First-principles data

Compound	Symmetry	System	Method	Average volume per atom [Å³ per atom]	expt.
Ge2 O6 Sn1	C2/c, no. 15	-	rigid-ion Morse (force field)	13.7	-
rock-salt RbBr	Fm-3m	-1.5% biaxial strain in the (110) plane	DFT-PBEsol	38.9	unstrained RbBr (Fm-3m): volume 40.65 Å³/atom (diffraction)